Simulation summary

- MgCd<sub>2</sub>SeTe<sub>2</sub> (C2): MS1 volume 29.1 Å3/atom
- ScInSb2S6 (R3m), -3% biaxial strain in the (0001) plane: rVV10 volume 23.0 Å3/atom
- Ti<sub>3</sub>Co (P6<sub>3</sub>/mmc): PET-OMat-S (machine-learned potential) volume 15.2 Å3/atom
- LaNiZnSi (R3m): PET-OMat-S (machine-learned potential) volume 19.2 Å3/atom
- Cu<sub>2</sub>VS<sub>4</sub> (P-42m), under biaxial strain of +0.8% in the (001) plane: optB88-vdW volume 21.3 Å3/atom
- Nb2CSeTe (Cm): r2SCAN+D3(BJ) volume 18.3 Å3/atom
- TaMoSi (Ima2): DFT-PBEsol volume 15.0 Å3/atom
- scheelite scandium vanadate: DFT-PBEsol volume 10.3 Å3/atom; vs observed: ScVO4 (I41/amd): volume 11.79 Å³/atom (296 K, diffraction)
- Zr<sub>2</sub>AgCu (P4mm): PET-MAD-S 1.6 (machine-learned potential) volume 18.8 Å3/atom
- SrCaHf3O8 (Cm): SevenNet-l3i5 (machine-learned potential) volume 14.9 Å3/atom
- KInSiGeO<sub>6</sub> (C2): DFT-r2SCAN volume 12.9 Å3/atom
- GaAl2P3 (Cmc21): GFN1-xTB (tight binding) volume 21.8 Å3/atom
- In<sub>5</sub>Al<sub>3</sub>P<sub>5</sub>As<sub>3</sub> (P3m1): GAM volume 25.4 Å3/atom
- Mo<sub>2</sub>C (dimolybdenum carbide) (P-31m): DFT (LDA) volume 12.1 Å3/atom
- Sr<sub>2</sub>Au (P-3m1): MS0 volume 43.0 Å3/atom
- BeZnSi2As4 (I-42m): DFT-r2SCAN volume 20.1 Å3/atom
- Al<sub>5</sub>P<sub>2</sub>As<sub>2</sub>Sb (R3m): r2SCAN+SOC volume 23.1 Å3/atom
- Rb<sub>2</sub>Na<sub>3</sub>LiH<sub>6</sub> (C2): r2SCAN+D3(BJ) volume 16.6 Å3/atom
- TaWCN (Pmn21): DFT-r2SCAN volume 10.5 Å3/atom
- Au<sub>2</sub>Ge<sub>2</sub>BiSb (Pm): HSEsol (remark: doubtful: it relaxed to a cell whose proportions differ from the given one's by over 8%) volume 22.0 Å3/atom
- BaRuFeS<sub>6</sub> (P-6m2): DFT-HSE06 volume 22.3 Å3/atom
- BeCd<sub>2</sub>STe<sub>2</sub> (Cm): PET-OMAD-S (machine-learned potential) volume 26.4 Å3/atom
- TiNi<sub>5</sub> (Cmmm), -3% [001] uniaxial strain: SOGGA volume 10.8 Å3/atom
- ZrAuAl<sub>2</sub> (P4/mmm): EAM (force field) (remark: doubtful: it relaxed to a cell whose proportions differ from the given one's by over 8%) volume 18.9 Å3/atom
- FePdPt<sub>2</sub> (P4/mmm): DFT-HSE06 volume 14.6 Å3/atom
- Co<sub>2</sub>AgAl<sub>2</sub> (Cm): PET-OMat-S (machine-learned potential) volume 13.6 Å3/atom
- InGa<sub>2</sub>NSb<sub>2</sub> (Cm): DFT (LDA) volume 22.6 Å3/atom
- Hf<sub>2</sub>ZrTaSe<sub>2</sub>Te<sub>6</sub> (P1): HSE06+D3(BJ) volume 25.9 Å3/atom
- ordered Mg<sub>0.2</sub>Zn<sub>0.8</sub>Se (I-4m2), under biaxial strain of -1.5% in the (001) plane: DFT-r2SCAN volume 23.1 Å3/atom
- Sr2Ge (Fm-3m), -0.5% uniaxial strain along [111]: DFT (LDA) volume 34.7 Å3/atom; vs observed: unstrained Sr2Ge (Pnma): volume 33.67 Å³/atom (diffraction)
- PbHgSSe (P6<sub>3</sub>mc), 1 GPa: r2SCAN+rVV10 volume 27.6 Å3/atom
- ZrSi<sub>2</sub> (zirconium disilicide) (P6/mmm): r2SCAN+rVV10 volume 16.5 Å3/atom; vs observed: ZrSi2 (Cmcm): volume 16.79 Å³/atom (diffraction)